First-principles data

Task: estimate the PBE+D3(BJ) result for ordered HfSTe<sub>0.5</sub>Se<sub>0.5</sub> [P3m1, No. 156] ((0001) biaxial strain, ε<sub>∥</sub> = +2.4%, ε<sub>⊥</sub> = 0).
Answer: calculated E<sub>g</sub> 0.0 eV

Task: estimate the HSE06@PBE result for SnGeSi<sub>4</sub> [Imm2, No. 44] ((001) biaxial strain, ε<sub>∥</sub> = -2.25%, ε<sub>⊥</sub> = 0) (remark: doubtful: the step to a band edge, which was taken from another method's bands, may not hold here).
Answer: calculated E<sub>g</sub> 0.8 eV

Q: What does PBE+D3(BJ) give for Ta2NbTe6 [Cm] (+1.5% biaxial strain in the (100) plane, other dimensions held)?
A: The calculated E<sub>g</sub> is 0.0 eV.

Q: What does r²SCANh give for Li<sub>4</sub>TaBiV<sub>2</sub>O<sub>12</sub> [R3, No. 146] (+2.4% (0001) biaxial strain)?
A: The calculated E<sub>g</sub> is 2.5 eV.

Q: What does r2SCAN give for ordered In<sub>0.5</sub>Ga<sub>0.5</sub>P<sub>0.5</sub>As<sub>0.5</sub> [Pmm2, No. 25] (ε_[010] = +2.4%, uniaxial)?
A: The calculated E<sub>g</sub> is 0.4 eV.

Task: estimate the PBE0@PBE result for ordered Sr<sub>0.5</sub>Ca<sub>0.5</sub>HfO<sub>3</sub> [Imm2, No. 44].
Answer: calculated E<sub>g</sub> 6.7 eV

Q: What does PBE+D3(BJ) give for AgCuBr<sub>2</sub> [R3m, No. 160] (ε_[0001] = +2.25%, uniaxial)?
A: The calculated E<sub>g</sub> is 0.3 eV.

Task: estimate the GW (G0W0 from PBEsol) result for ordered Ge<sub>0.25</sub>Si<sub>0.75</sub> [P-4m2, No. 115] (-1.5% (100) biaxial strain).
Answer: calculated E<sub>g</sub> 0.7 eV

Q: What does GW (G0W0 from PBE) give for Cd<sub>3</sub>S<sub>2</sub>Se [C2, No. 5]?
A: The calculated E<sub>g</sub> is 1.2 eV.

Task: estimate the GLLB-SC result for ordered ZnS<sub>0.5</sub>Se<sub>0.5</sub> [Pmn2<sub>1</sub>, No. 31] ((010) biaxial strain, ε<sub>∥</sub> = +1.6%, ε<sub>⊥</sub> = 0).
Answer: calculated E<sub>g</sub> 2.6 eV

Task: estimate the B3LYP result for NaCaAsO4 [Pnma] (+4.5% biaxial strain in the (001) plane).
Answer: calculated E<sub>g</sub> 5.5 eV

When unstrained La7Ni3 (hexagonal, P63mc) is measured, the band gap is 0 eV (a metal, no gap).
Task: estimate the optB88-vdW result for La7Ni3 [P63mc] (+4.5% shear strain between [11-20] and [0001]).
Answer: calculated E<sub>g</sub> 0.0 eV

Task: estimate the optB88-vdW result for Ba2TiSnO6 [Fm-3m] (at 4 GPa).
Answer: calculated E<sub>g</sub> 2.6 eV

Q: What does LDA give for GeBi<sub>2</sub>Sb<sub>2</sub>Te<sub>7</sub> [P-3m1, No. 164] (ε_[11-20] = +1.5%, uniaxial)?
A: The calculated E<sub>g</sub> is 0.1 eV.

Q: What does PBE give for Cu<sub>2</sub>AlSb [Pmn2<sub>1</sub>, No. 31] (ε_[001] = +1.5%, uniaxial)?
A: The calculated E<sub>g</sub> is 0.0 eV.

In the lab, RbI (Fm-3m) shows a band gap of 6.1 eV (rocksalt).
Task: estimate the PBEsol0 result for rock-salt RbI [Fm-3m].
Answer: calculated E<sub>g</sub> 5.3 eV